rev-vdW-DF2 gives a sheet of monoclinic TiSnSe2Te2 (space group Pm) (2 layers) an electronic DOS in a window of about ±0.2 eV centered on the Fermi energy of 0.419 states/eV per atom.

When BN (P63mc) is measured, the formation enthalpy is -263.2 kJ/mol (powder, 298.15 K, fluorine bomb calorimetry). DFT-PBE predicts that wurtzite boron nitride has a formation enthalpy of -1.16 eV atom⁻¹.